compound & space group & case & functional & remark & result & experiment \\
\hline
lithium manganese oxide (LiMn$_2$O$_4$) & Pmn2$_1$, no. 31 & - & r2SCAN+U & - & largest atomic magnetic moment 3.25 Bohr magnetons; μ_0M_s 1.19 T; Fermi-level spin polarization magnitude 100 %; E(lowest non-FM order) − E(FM) 28 meV per magnetic atom & - \\
RuMo2Se4 & P-1 & - & r2SCAN meta-GGA & - & calculated density 6.64 g/cm³; signed distance to the hull of all other phases (positive above) -33 meV atom⁻¹; energy of cohesion 4.63 eV per atom & - \\
BaB$_2$O$_3$F$_2$ & P321, no. 150 & - & r2SCAN meta-GGA & - & K$_0$ 94 GPa & - \\
Ruddlesden-Popper K$_3$Ni$_2$F$_7$ & - & - & r2SCAN meta-GGA & - & atomic volume 14.0 A^3/atom & - \\
AgIO3 & Pnma & - & HSE06 hybrid DFT & - & calculated direct band gap 4.17 eV & AgIO3 (Pca21): band gap 3.4 eV (approximate value) \\
chalcostibite copper antimony disulfide & - & - & HSE06 hybrid DFT & - & calculated direct band gap 1.67 eV & smallest direct gap 1.41 eV (orthorhombic chalcostibite, powder, UV-VIS-NIR diffuse reflectance) \\
Ti$_2$Cd$_5$Zn$_2$B$_2$ & P$\bar{6}$m2, no. 187 & - & r2SCAN meta-GGA & - & ΔH$_f$ -0.32 eV per atom & - \\
KBiTi2O6 & Pmma & - & r2SCAN meta-GGA & - & ΔH$_f$ -2.68 eV per atom & - \\
(SBr2Cl)(SO3Cl) & P-1 & - & r2SCAN+D4 & - & calculated energy band gap 2.68 eV & - \\
EuGaAl & P6$_3$/mmc, no. 194 & - & r2SCAN meta-GGA & - & atomic volume 24.2 A^3/atom & - \\
CaLa$_2$Co$_6$ & I4$_1$/amd, no. 141 & - & DFT (PBE) & - & magnetic moment per atom 0.60 μB/atom & - \\
AgCrF$_3$ & C2/c, no. 15 & - & r2SCAN+U & - & calculated density 5.33 g/cm³; signed distance to the hull of all other phases (positive above) 355 meV atom⁻¹ & - \\
CI$_6$Cl$_3$ & Cm, no. 8 & - & HSE06 hybrid DFT & - & calculated direct band gap 1.96 eV & - \\
CsYZn$_3$Te$_5$ & R3m, no. 160 & - & r2SCAN meta-GGA & - & magnetic moment per atom 0.00 μB/atom & - \\
Cs$_4$NiO$_5$ & Cm, no. 8 & - & r2SCAN+U & the magnetic order is undecided & magnetic moment per atom 0.10 μB/atom & - \\
Be$_3$Al$_2$Si$_5$C$_8$ & P3m1, no. 156 & - & HSE06 hybrid DFT & - & calculated energy band gap 1.06 eV & - \\
CuRhTeSe$_3$ & Pm, no. 6 & - & HSE06 hybrid DFT & - & calculated energy band gap 0.00 eV & - \\
Fe$_2$VO$_5$ & C2/c, no. 15 & - & r2SCAN+U & - & atomic volume 12.3 A^3/atom & - \\
Hf$_4$ReOs$_3$ & I4/mmm, no. 139 & - & r2SCAN meta-GGA & - & atomic volume 17.1 A^3/atom & - \\
GaAlP$_2$ & R3m, no. 160 & - & r2SCAN meta-GGA & - & magnetic moment per atom 0.00 μB/atom & - \\
CeCrFeB$_6$ & Imm2, no. 44 & - & r2SCAN meta-GGA & - & calculated energy band gap 0.00 eV & - \\
PrFeCo$_4$ & Cmmm, no. 65 & - & r2SCAN meta-GGA & - & calculated density 8.10 g/cm³; signed distance to the hull of all other phases (positive above) 100 meV atom⁻¹; D(E$_F$) 0.79 per eV per atom & - \\
NaAg$_3$O$_2$ & Ibam, no. 72 & - & r2SCAN meta-GGA & - & calculated direct band gap 0.94 eV & - \\
Rb2CeBr5 & Pnma & - & r2SCAN+U & the magnetic order is undecided & magnetic moment per atom 0.12 μB/atom & - \\
Ca$_5$Lu$_4$O$_{11}$ & C2/m, no. 12 & - & HSE06 hybrid DFT & - & calculated direct band gap 5.31 eV & - \\
Yb$_3$Ga$_4$Al$_5$ & P4/mmm, no. 123 & compare: mixture & PBEsol against the same mixture & - & E(compound) − E(competing-phase mixture) in PBEsol -8 meV atom⁻¹ & - \\
CoCrO$_3$ & R3c, no. 161 & - & DFT (PBE) & - & largest atomic magnetic moment 2.21 Bohr magnetons; μ_0M_s 0.76 T; E(lowest non-FM order) − E(FM) 24 meV per magnetic atom & - \\
Li3CrF6 & P-31m & - & r2SCAN+U & the magnetic order is undecided & largest atomic magnetic moment 2.37 Bohr magnetons; μ_0M_s 0.31 T; E(lowest non-FM order) − E(FM) 0.0 meV per magnetic atom & - \\
δ-ZrH2 & Fm-3m & - & r2SCAN meta-GGA & - & ΔH$_f$ -0.63 eV per atom & ZrH2 (I4/mmm): formation enthalpy -166.1 kJ/mol (298 K, solution calorimetry in HF) \\
VMo2P3 & P-6m2 & - & r2SCAN meta-GGA & - & G 135 GPa; Young modulus 333 GPa & - \\
NaMo$_3$S$_3$ & P6$_3$/m, no. 176 & - & r2SCAN meta-GGA & - & atomic volume 19.5 A^3/atom & - \\
EuCuP & P6$_3$/mmc, no. 194 & - & r2SCAN meta-GGA & - & largest atomic magnetic moment 6.79 Bohr magnetons; μ_0M_s 1.40 T; Fermi-level spin polarization magnitude 96 %; E(lowest non-FM order) − E(FM) 19 meV per magnetic atom & - \\